Computed values

SrCaSTe in R3m, (11-20) surface, 11.0 Å film by GGA-PBE -> electron affinity χ 2.6 eV
SnGeS<sub>2</sub> in Cm, #8, (010)-oriented surface, 3.9 Å film by PET-OMat-S (machine-learned potential) -> specific surface energy 0.1 J/m2
anti-CdCl2-type cesium oxide, (11-20)-oriented surface, 10.3 Å film by HSE06@PBE -> computed smallest valence-to-conduction band gap at the same k-point 2.128 eV; vs measured: bulk Cs2O (R-3m): smallest direct gap = 2.2 eV (powder, 4.2 K, optical absorption)
Ga<sub>5</sub>AlN<sub>4</sub>P<sub>2</sub> in P3m1, #156 by PET-MAD-S 1.6 (machine-learned potential) -> heat of formation -0.5 eV/atom
barium zirconate (BaZrO<sub>3</sub>) in I4/mcm, #140 by r²SCAN -> computed smallest valence-to-conduction band gap at the same k-point 3.743 eV; vs measured: BaZrO3 (cubic perovskite, Pm-3m): smallest direct gap = 4.86 eV (UV-visible transmittance)
Si<sub>6</sub>ON<sub>7</sub> in Pm, #6, close pair by GGA-PBEsol -> cell length a 7.881 Å, b-axis length 5.815 Å, c 7.632 Å, d<sub>min</sub>(O–O) 3.775 Å
neodymium hexaboride (NdB<sub>6</sub>) in Pm-3m, #221 by GGA-PBEsol -> magnetic moment 0.5 Bohr magnetons per atom
Mg2CdAs2 in P-4m2, Ag substituting for Mg, 25% Ag by GGA-PBE -> electronic density of states near the Fermi level (within about 0.4 eV) 0.230 states/eV per atom
CdZnGeO<sub>4</sub> in Pmma, #51 by GGA-PBEsol (remark: doubtful) -> directional harmonic mean hole mass ⟨1/m<sub>h</sub>*⟩⁻¹ 2.946 m_0
ScInN<sub>2</sub> in R-3m, #166, (11-20)-oriented surface, 8.2 Å film by PET-MAD-S 1.6 (machine-learned potential) -> specific surface energy 2.4 J/m2
Be<sub>2</sub>Mg<sub>2</sub>ZnO<sub>5</sub> in Imm2, #44 by MACE-MPA-0+D3(BJ) (machine-learned potential) -> bulk elastic modulus 138 GPa
Sr<sub>4</sub>AlIn<sub>3</sub>Sn<sub>4</sub> in P3m1, #156 by r²SCAN -> energy of mixing ΔE<sub>mix</sub> (reference states: SrInSn and SrAlSn, both in space group P63/mmc) 6.406 meV/atom
Ti<sub>2</sub>Sn<sub>2</sub>MoSe<sub>10</sub> in C2, #5, two-dimensional structure, 1 layer by r²SCAN+rVV10 -> vacuum work function 5.7 eV
epsilon-FeSi-type nickel monosilicide, (001)-oriented surface, 4.5 Å film by DFT-LDA (remark: doubtful: the average over energy may be far from the value at the Fermi level itself, and can even change the other way) -> electronic density of states near the Fermi level (within about 0.2 eV) 0.322 states/eV per atom
theta-Al<sub>2</sub>Cu, Pd<sub>Cu</sub>, 1 in 8 by r²SCAN -> cell length a 6.010 Å, c 4.846 Å, ⟨d⟩ from the doped site to its 10 NNs 2.567 Å, change in average atomic volume 1.402 %
GaAlTe<sub>2</sub>, neutral Al<sub>Ga</sub> in a sheet, under -0.8% of biaxial strain in its plane, 36-atom cell, from the pure elements by PET-OMat-S (machine-learned potential) -> energy of formation 0.0 eV
manganese selenide (MnSe) in R-3m, #166, Ga<sub>Mn</sub>, 1 in 14 by PBE+U -> total spin moment per cell 4 μ_B, max. atomic spin moment m<sub>s</sub> 4.544 μ_B
C16 Zr<sub>2</sub>Fe, (101)-oriented surface, 8.3 Å film by GGA-PBEsol -> specific surface energy 2.0 J/m2
NbSiC<sub>2</sub> in P3m1, #156 by GGA-PBE -> bulk elastic modulus 194 GPa
Cd<sub>2</sub>SeTe in P3m1, #156, (11-20)-oriented surface, 11.3 Å film by GGA-PBE -> mean nearest-neighbour distance 2.687 Å, distance between the top and bottom atomic planes of the slab 9.721 Å, separation of the closest pair of atoms 2.593 Å
InGaBi<sub>2</sub> in R-3m, #166 by PET-MAD-S 1.6 (machine-learned potential) -> cell volume per atom 28 Å^3/atom
lithium aluminum disulfide (LiAlS<sub>2</sub>) in P3m1, #156, (11-20)-oriented surface, 7.5 Å film by GGA-PBE (remark: doubtful: it includes the strain energy of another functional's geometry) -> specific surface energy 0.3 J/m2
Ga<sub>2</sub>Al<sub>3</sub>P<sub>3</sub>As<sub>2</sub> in Imm2, #44, (100)-oriented surface, 5.9 Å film by PBE0@PBE -> IP 6.2 eV
Cu<sub>2</sub>Al<sub>3</sub> in I4/mmm, #139 by GGA-PBEsol -> electronic density of states near the Fermi level (within about 0.4 eV) 0.330 states/eV per atom